Computed values

formula; space group; system; method; remark; result; observed
Ga3Sb3Ti10; Fmm2; double counting: fixed, bands: r2scan, kelvin: 600; r2SCAN+DMFT at 600 K with a fixed double counting, paramagnetic; -; "energy gap from paramagnetic DMFT 0.0 eV; DMFT mass enhancement 1.22; DMFT Sommerfeld coefficient per mole of formula units 26.2 mJ/(mol K²); long-time local moment from DMFT 0.18 Bohr magnetons; DMFT local moment μ_loc (instantaneous) 1.633 Bohr magnetons"; -
Fe2Pt; I4_1/amd; -; r2SCAN+DMFT at 600 K with a fixed double counting, paramagnetic; -; "energy gap from paramagnetic DMFT 0.0 eV; largest unscreened (instantaneous) local moment along one axis within DMFT 2.61 Bohr magnetons; largest screened local moment along one axis from paramagnetic DMFT 2.20 Bohr magnetons"; -
L12-ordered CoNi3; -; j: 0.6, double counting: fixed, bands: pbesol, kelvin: 600; PBEsol+DMFT at 600 K with J = 0.6 eV and a fixed double counting, paramagnetic; -; "energy gap from paramagnetic DMFT 0.0 eV; DMFT mass enhancement 2.02; DMFT Sommerfeld coefficient per mole of formula units 64.3 mJ/(mol K²); largest screened local moment along one axis from paramagnetic DMFT 0.92 Bohr magnetons; largest unscreened (instantaneous) local moment along one axis within DMFT 1.59 Bohr magnetons"; -
LaCoSb2; P4/nmm; -; r2SCAN+DMFT at 600 K with a fixed double counting, paramagnetic; -; "energy gap from paramagnetic DMFT 0.0 eV; DMFT local moment μ_loc (instantaneous) 1.508 Bohr magnetons; long-time local moment from DMFT 0.68 Bohr magnetons"; -
murdochite-type MnNi6O8; -; double counting: following, bands: r2scan, kelvin: 600; r2SCAN+DMFT at 600 K with no U on the anions, paramagnetic; -; "energy gap from paramagnetic DMFT 2.3 eV; largest screened local moment along one axis from paramagnetic DMFT 2.90 Bohr magnetons; largest unscreened (instantaneous) local moment along one axis within DMFT 3.10 Bohr magnetons"; -
CGa2V3; P4_132; -; PBEsol+DMFT at 600 K with a fixed double counting, paramagnetic; -; "energy gap from paramagnetic DMFT 0.0 eV; DMFT mass enhancement 1.30; DMFT Sommerfeld coefficient per mole of formula units 8.0 mJ/(mol K²); largest unscreened (instantaneous) local moment along one axis within DMFT 1.81 Bohr magnetons; largest screened local moment along one axis from paramagnetic DMFT 0.20 Bohr magnetons"; -
MnNbOF5·4H2O; P2_1; double counting: following, kelvin: 600; PBEsol+DMFT at 600 K, paramagnetic; -; "energy gap from paramagnetic DMFT 2.6 eV; largest screened local moment along one axis from paramagnetic DMFT 4.86 Bohr magnetons; largest unscreened (instantaneous) local moment along one axis within DMFT 4.87 Bohr magnetons"; -
IrNi8; I4/mmm; -; PBEsol+DMFT at 600 K with a fixed double counting, paramagnetic; -; "energy gap from paramagnetic DMFT 0.0 eV; DMFT mass enhancement 1.74; DMFT Sommerfeld coefficient per mole of formula units 100.3 mJ/(mol K²); largest unscreened (instantaneous) local moment along one axis within DMFT 1.05 Bohr magnetons; largest screened local moment along one axis from paramagnetic DMFT 0.27 Bohr magnetons"; -
Mn2NbNiP2; Pmc2_1; -; PBEsol+DMFT at 600 K with a fixed double counting, paramagnetic; -; "energy gap from paramagnetic DMFT 0.0 eV; largest unscreened (instantaneous) local moment along one axis within DMFT 3.35 Bohr magnetons; long-time local moment from DMFT 3.10 Bohr magnetons"; -
Fe7Ni3; P4/mmm; j: 1.0, double counting: fixed, bands: pbesol, kelvin: 600; PBEsol+DMFT at 600 K with J = 1 eV and a fixed double counting, paramagnetic; -; "energy gap from paramagnetic DMFT 0.0 eV; largest screened local moment along one axis from paramagnetic DMFT 2.46 Bohr magnetons; largest unscreened (instantaneous) local moment along one axis within DMFT 2.729 Bohr magnetons"; -
Sc4FeAl3; P4/mmm; double counting: fixed, bands: r2scan, kelvin: 600; r2SCAN+DMFT at 600 K with a fixed double counting, paramagnetic; -; "energy gap from paramagnetic DMFT 0.0 eV; DMFT mass enhancement 1.20; DMFT Sommerfeld coefficient per mole of formula units 9.4 mJ/(mol K²); largest screened local moment along one axis from paramagnetic DMFT 0.35 Bohr magnetons; largest unscreened (instantaneous) local moment along one axis within DMFT 1.70 Bohr magnetons"; -
CoMn; P4/mmm; double counting: fixed, bands: pbesol, kelvin: 600; PBEsol+DMFT at 600 K with a fixed double counting, paramagnetic; -; "energy gap from paramagnetic DMFT 0.0 eV; long-time local moment from DMFT 2.49 Bohr magnetons; largest unscreened (instantaneous) local moment along one axis within DMFT 3.02 Bohr magnetons"; -
Sc6Ni2In; Immm; -; PBEsol+DMFT at 600 K with a fixed double counting, paramagnetic; -; "energy gap from paramagnetic DMFT 0.0 eV; DMFT mass enhancement 1.02; DMFT Sommerfeld coefficient per mole of formula units 25.2 mJ/(mol K²); largest unscreened (instantaneous) local moment along one axis within DMFT 1.02 Bohr magnetons; largest screened local moment along one axis from paramagnetic DMFT 0.02 Bohr magnetons"; -
dititanium carbide; Fd-3m; -; r2SCAN+DMFT at 600 K with a fixed double counting, paramagnetic; -; "energy gap from paramagnetic DMFT 0.0 eV; DMFT mass enhancement 1.11; DMFT Sommerfeld coefficient per mole of formula units 3.0 mJ/(mol K²); largest unscreened (instantaneous) local moment along one axis within DMFT 1.55 Bohr magnetons; largest screened local moment along one axis from paramagnetic DMFT 0.06 Bohr magnetons"; -
Mn2NZn; Cmcm; u: 6.8, double counting: fixed, bands: pbesol, kelvin: 600; PBEsol+DMFT at 600 K with U = 6.8 eV and a fixed double counting, paramagnetic; -; "energy gap from paramagnetic DMFT 0.0 eV; largest screened local moment along one axis from paramagnetic DMFT 3.00 Bohr magnetons; largest unscreened (instantaneous) local moment along one axis within DMFT 3.33 Bohr magnetons"; -
B2CoFe4Si; I4/mcm; -; r2SCAN+DMFT at 600 K with a fixed double counting, paramagnetic; -; "energy gap from paramagnetic DMFT 0.0 eV; largest unscreened (instantaneous) local moment along one axis within DMFT 1.86 Bohr magnetons; largest screened local moment along one axis from paramagnetic DMFT 0.75 Bohr magnetons"; -
C3Nb2Zr; Immm; -; r2SCAN+DMFT at 600 K with a fixed double counting, paramagnetic; -; "energy gap from paramagnetic DMFT 0.0 eV; DMFT mass enhancement 1.04; largest unscreened (instantaneous) local moment along one axis within DMFT 1.64 Bohr magnetons; largest screened local moment along one axis from paramagnetic DMFT 0.07 Bohr magnetons"; -
Ge2NdNi; Cmcm; -; r2SCAN+DMFT at 600 K with a fixed double counting, paramagnetic; "4f levels left out; 4f moments left out"; "energy gap from paramagnetic DMFT 0.0 eV; DMFT mass enhancement 1.12; DMFT Sommerfeld coefficient per mole of formula units 4.4 mJ/(mol K²); largest unscreened (instantaneous) local moment along one axis within DMFT 0.98 Bohr magnetons; largest screened local moment along one axis from paramagnetic DMFT 0.06 Bohr magnetons"; -
normal spinel cobalt gallate; -; double counting: following, bands: pbesol, kelvin: 600; PBEsol+DMFT at 600 K with no U on the anions, paramagnetic; -; "energy gap from paramagnetic DMFT 2.01 eV; largest screened local moment along one axis from paramagnetic DMFT 2.83 Bohr magnetons; largest unscreened (instantaneous) local moment along one axis within DMFT 2.86 Bohr magnetons"; CoGa2O4 (Fd-3m): optical gap 3.55 eV (single crystal, melt-grown bulk, ellipsometry)
Lu5Pt4; Pnma; -; PBEsol+DMFT at 600 K with a fixed double counting, paramagnetic; -; "energy gap from paramagnetic DMFT 0.0 eV; DMFT mass enhancement 1.01; DMFT Sommerfeld coefficient per mole of formula units 12.0 mJ/(mol K²); DMFT local moment μ_loc (instantaneous) 0.925 Bohr magnetons; long-time local moment from DMFT 0.01 Bohr magnetons"; -
manganese bismuth telluride; R-3m; double counting: following, bands: pbesol, kelvin: 600; PBEsol+DMFT at 600 K with no U on the anions, paramagnetic; -; "energy gap from paramagnetic DMFT 0.73 eV; largest screened local moment along one axis from paramagnetic DMFT 4.74 Bohr magnetons; largest unscreened (instantaneous) local moment along one axis within DMFT 4.77 Bohr magnetons"; Bi2MnTe4 (R-3m): band gap 0.17 eV (single crystal, 30 K, infrared interband onset)
SnTi5; Cmmm; double counting: fixed, bands: r2scan, kelvin: 600; r2SCAN+DMFT at 600 K with a fixed double counting, paramagnetic; -; "energy gap from paramagnetic DMFT 0.0 eV; DMFT mass enhancement 1.32; DMFT Sommerfeld coefficient per mole of formula units 16.5 mJ/(mol K²); largest screened local moment along one axis from paramagnetic DMFT 0.50 Bohr magnetons; largest unscreened (instantaneous) local moment along one axis within DMFT 1.68 Bohr magnetons"; -
Fe6Ge2Si; P-62m; -; PBEsol+DMFT at 600 K with a fixed double counting, paramagnetic; -; "energy gap from paramagnetic DMFT 0.0 eV; DMFT mass enhancement 3.81; DMFT Sommerfeld coefficient per mole of formula units 299.0 mJ/(mol K²); largest unscreened (instantaneous) local moment along one axis within DMFT 2.33 Bohr magnetons; largest screened local moment along one axis from paramagnetic DMFT 1.86 Bohr magnetons"; -
S2Ta3; I4/mmm; u: 2.9, j: 0.48, double counting: fixed, bands: pbesol, kelvin: 600; PBEsol+DMFT at 600 K with U = 2.9 eV, J = 0.48 eV and a fixed double counting, paramagnetic; -; "energy gap from paramagnetic DMFT 0.0 eV; DMFT mass enhancement 1.08; DMFT Sommerfeld coefficient per mole of formula units 4.9 mJ/(mol K²); largest screened local moment along one axis from paramagnetic DMFT 0.05 Bohr magnetons; largest unscreened (instantaneous) local moment along one axis within DMFT 1.66 Bohr magnetons"; -
BeFePt2; I4/mmm; double counting: fixed, bands: pbesol, kelvin: 600; PBEsol+DMFT at 600 K with a fixed double counting, paramagnetic; -; "energy gap from paramagnetic DMFT 0.0 eV; long-time local moment from DMFT 2.75 Bohr magnetons; DMFT local moment μ_loc (instantaneous) 2.904 Bohr magnetons"; -
ScMn6Si6; P6/mmm; -; r2SCAN+DMFT at 600 K with a fixed double counting, paramagnetic; -; "energy gap from paramagnetic DMFT 0.0 eV; largest unscreened (instantaneous) local moment along one axis within DMFT 2.13 Bohr magnetons; largest screened local moment along one axis from paramagnetic DMFT 1.05 Bohr magnetons"; -
Co4Fe3Si; I4/mmm; -; PBEsol+DMFT at 600 K with a fixed double counting, paramagnetic; -; "energy gap from paramagnetic DMFT 0.0 eV; largest unscreened (instantaneous) local moment along one axis within DMFT 2.72 Bohr magnetons; largest screened local moment along one axis from paramagnetic DMFT 2.48 Bohr magnetons"; -
BCrNb; Pnma; -; PBEsol+DMFT at 600 K with a fixed double counting, paramagnetic; -; "energy gap from paramagnetic DMFT 0.0 eV; DMFT mass enhancement 1.20; DMFT Sommerfeld coefficient per mole of formula units 3.9 mJ/(mol K²); largest unscreened (instantaneous) local moment along one axis within DMFT 1.88 Bohr magnetons; largest screened local moment along one axis from paramagnetic DMFT 0.10 Bohr magnetons"; -
Co2Al3; P-3m1; double counting: fixed, bands: pbesol, kelvin: 600; PBEsol+DMFT at 600 K with a fixed double counting, paramagnetic; -; "energy gap from paramagnetic DMFT 0.0 eV; DMFT mass enhancement 1.34; DMFT Sommerfeld coefficient per mole of formula units 13.9 mJ/(mol K²); largest screened local moment along one axis from paramagnetic DMFT 0.18 Bohr magnetons; largest unscreened (instantaneous) local moment along one axis within DMFT 1.34 Bohr magnetons"; -
ScCoAl; Amm2; -; PBEsol+DMFT at 600 K with a fixed double counting, paramagnetic; -; "energy gap from paramagnetic DMFT 0.0 eV; DMFT mass enhancement 1.42; DMFT Sommerfeld coefficient per mole of formula units 11.6 mJ/(mol K²); largest unscreened (instantaneous) local moment along one axis within DMFT 1.52 Bohr magnetons; largest screened local moment along one axis from paramagnetic DMFT 0.50 Bohr magnetons"; -
Fe2Si2Y; I4/mmm; -; PBEsol+DMFT at 600 K with a fixed double counting, paramagnetic; -; "energy gap from paramagnetic DMFT 0.0 eV; DMFT mass enhancement 2.63; DMFT Sommerfeld coefficient per mole of formula units 41.8 mJ/(mol K²); largest unscreened (instantaneous) local moment along one axis within DMFT 2.08 Bohr magnetons; largest screened local moment along one axis from paramagnetic DMFT 1.26 Bohr magnetons"; -
FePr4Sn8; Pmm2; -; PBEsol+DMFT at 600 K with a fixed double counting, paramagnetic; "4f levels left out; 4f moments left out"; "energy gap from paramagnetic DMFT 0.0 eV; DMFT mass enhancement 2.39; DMFT Sommerfeld coefficient per mole of formula units 67.1 mJ/(mol K²); DMFT local moment μ_loc (instantaneous) 2.275 Bohr magnetons; long-time local moment from DMFT 1.78 Bohr magnetons"; -